Simulation summary

crystal & symmetry & case & theory & atomic volume [Å³/atom] & experiment \\
\hline
IrN2 & P21/c & - & r2SCANh & 9.1 & - \\
CuAu3 & I4/mmm & - & r²SCAN & 16.1 & CuAu3 (Pm-3m): volume 17.07 Å³/atom (diffraction) \\
Ba4Zr3TiO12 & P4/mmm & - & r²SCAN & 14.4 & - \\
Ca6Co6IBr2 & P-6m2 & - & r²SCAN & 22.9 & - \\
ZrCuCd & P4/nmm & - & r²SCAN & 18.2 & - \\
BiNiO4 & I41md & - & HSE06 & 11.6 & - \\
LuSi2 & P6/mmm & - & r²SCAN & 17.9 & volume 16.44 Å³/atom (diffraction) \\
Mg6GaSn2 & P-62m & - & r²SCAN & 22.3 & - \\
L12 CrPd3 & Pm-3m & - & r²SCAN & 14.7 & - \\
DyCuOSe & P4/nmm & - & r²SCAN & 16.3 & - \\
RbAg4In8 & I4/mmm & - & r²SCAN & 23.6 & - \\
AlSiCN & P3m1 & no spin & HSE06 & 10.4 & - \\